NbTi5N6 (C2/m, no. 12), +1.5% (001) biaxial strain | PBEsol | calculated VBM–CBM gap: 0.00 eV
Ni3B (Pnma) | r2SCAN | mean atomic volume: 9.2 Å^3/atom [measured: volume 9.48 Å³/atom (293 K, diffraction)]